[DFT (PBEsol)] Co4SiGe (space group Imma): ΔH_f = -0.2 eV atom⁻¹
[DFT-LDA] BAlAs2 (space group Pmm2, No. 25), ε_biax = +1.5% in the (001) plane: strain-induced change in total energy = 4.177 meV/atom, average in-plane normal stress (+ tensile, − compressive) = 2.508 GPa
[DFT (PBEsol)] V4ReCu3As4 (space group I4mm, No. 107): S-wave velocity of the polycrystalline material = 1.915 km/s, Debye temperature from elastic constants = 267.3 K
[r2SCAN meta-GGA] full-Heusler MnPd2Sn: net magnetic moment μ = 1.1 Bohr magnetons per atom; vs experiment: saturation moment per atom = 1.058 μB (saturation magnetisation)
[r2SCAN meta-GGA] NiCo2SiGe (space group P-6m2, No. 187), external pressure of 3 GPa: atomic volume = 12 Å³ per atom
[SevenNet-0 (machine-learned potential)] LaIr2B2N (space group I4/mmm), +1.6% uniaxial strain along [001]: min. optical phonon freq. at Γ (imag. as negative) = 66.49 cm⁻¹
[vdW-DF] BaSr3Mg2Sb2As2 (space group Cm): atomic volume = 34 Å³ per atom
[TPSS] PbSi3CGe3 (space group Amm2), +1.5% biaxial strain in the (010) plane: density of states N(E) averaged over approximately E_F ± 0.2 eV = 0.267 states/eV per atom